Calculated properties

cubic IrHfLiGe (F-43m) by GGA-PBEsol → atomic volume 14.9 Å³/atom
SmNi2P2 (Fmmm) by HSE → atomic volume 14.2 Å³/atom
famatinite Cu<sub>3</sub>SbS<sub>4</sub> (I-42m), -1% uniaxial strain along [100] by r2SCAN+D3(BJ)+SOC → atomic volume 19.0 Å³/atom; vs expt.: unstrained Cu3SbS4 (I-42m): volume 19.55 Å³/atom (diffraction)
cubic Al<sub>2</sub>Y<sub>6</sub>N (Fm-3m) by GGA-PBEsol → atomic volume 23.7 Å³/atom
monoclinic Cd<sub>3</sub>BeTe<sub>4</sub> (Cm) by PET-OMAD-S (machine-learned potential) → atomic volume 30.8 Å³/atom
cubic Laves phase Cr<sub>2</sub>Ta, +1% uniaxial strain along [111] by LAK → atomic volume 14.2 Å³/atom; vs expt.: unstrained Cr2Ta (P63/mmc): volume 14.11 Å³/atom (diffraction)
WC-type niobium mononitride (P-6m2), -3% uniaxial strain along [11-20] by r2SCAN+D3(BJ) → atomic volume 10.6 Å³/atom; vs expt.: unstrained NbN (P-6m2): volume 10.44 Å³/atom (diffraction)
trigonal V<sub>2</sub>SnSrO<sub>8</sub> (P-3m1), -1.5% biaxial strain in the (11-20) plane by MACE-MPA-0 (machine-learned potential) → atomic volume 15.9 Å³/atom
orthorhombic Ti<sub>4</sub>CdZnO<sub>10</sub> (Amm2) by GFN1-xTB (tight binding) → atomic volume 13.0 Å³/atom
Ni2CuIn (P4/mmm) by GGA-PBEsol → atomic volume 12.8 Å³/atom
tetragonal Mo<sub>5</sub>W<sub>3</sub> (P4/mmm) by GGA-PBEsol → atomic volume 15.5 Å³/atom
monoclinic TiZrTe<sub>4</sub> (P2/m) by HSE06+D3(BJ) → atomic volume 26.1 Å³/atom
tetragonal SrBaK<sub>2</sub>Sb<sub>2</sub> (P-4m2) by DFT-LDA → atomic volume 41.4 Å³/atom
cubic CdCa<sub>3</sub>O<sub>4</sub> (Pm-3m) by r2SCAN+D3(BJ) → atomic volume 13.4 Å³/atom
orthorhombic SnCdPAs (I2<sub>1</sub>2<sub>1</sub>2<sub>1</sub>), -1% biaxial strain in the (100) plane by r²SCAN → atomic volume 26.7 Å³/atom
tetragonal Ru<sub>4</sub>Nb<sub>5</sub>Hf<sub>3</sub> (I4/mmm), +2% uniaxial strain along [001] by r2SCAN+D3(BJ)-ATM+SOC → atomic volume 17.2 Å³/atom
1T-tungsten disulphide by vdW-DF2 → atomic volume 20.3 Å³/atom; vs expt.: WS2 (R3m): volume 17.74 Å³/atom (diffraction)
calcite-type GaBO3 (R-3c), +1.6% uniaxial strain along [0001] by PET-MAD-S 1.6 (machine-learned potential) → atomic volume 8.7 Å³/atom; vs expt.: unstrained GaBO3 (R-3c): volume 8.53 Å³/atom (100 K, diffraction)
InB3P2Sb2 (P-4m2) by r2SCAN+SOC → atomic volume 18.0 Å³/atom
rhombohedral PdCu<sub>5</sub> (R32) by SevenNet-l3i5 (machine-learned potential) → atomic volume 12.5 Å³/atom
monoclinic Sn<sub>3</sub>Ca<sub>2</sub>O<sub>8</sub> (C2/m), +1% uniaxial strain along [010] by rigid-ion Morse (force field) → atomic volume 14.0 Å³/atom
La2Ti2SiO9 (C2/m) by HSE → atomic volume 12.4 Å³/atom; vs expt.: volume 12.42 Å³/atom (diffraction)
CuAg2SbTe4 (Cmmm) by MACE-MPA-0 (machine-learned potential) → atomic volume 25.7 Å³/atom
antiperovskite Mn3CuN (Pm-3m) by BEEF-vdW (remark: not the ground state) → atomic volume 12.0 Å³/atom
cubic WScBaNaO<sub>6</sub> (F-43m) by DFT-LDA → atomic volume 12.6 Å³/atom
cubic Mo<sub>2</sub>NbTi (Fm-3m) by DFT-LDA → atomic volume 15.5 Å³/atom
tetragonal Si<sub>3</sub>Ge<sub>2</sub>Sn (I-4m2), +1.2% uniaxial strain along [001] by DFT-LDA → atomic volume 22.6 Å³/atom
Mg4Au3Ga (P4/mmm) by HSE → atomic volume 18.0 Å³/atom
alpha-cristobalite silicon dioxide (P4<sub>1</sub>2<sub>1</sub>2), +1% biaxial strain in the (001) plane by non-SCC DFTB (tight binding) → atomic volume 13.9 Å³/atom; vs expt.: unstrained SiO2 (P41212): volume 14.35 Å³/atom (diffraction)
orthorhombic Ga<sub>3</sub>Co<sub>6</sub>Nb<sub>2</sub>Ta (Immm) by MACE-MPA-0 (machine-learned potential) → atomic volume 13.1 Å³/atom
orthorhombic Ga<sub>6</sub>PAs<sub>5</sub> (C222) by r2SCAN+D3(BJ)-ATM → atomic volume 22.1 Å³/atom
Sc3RuLiAg (I4/mmm) by HSE → atomic volume 19.0 Å³/atom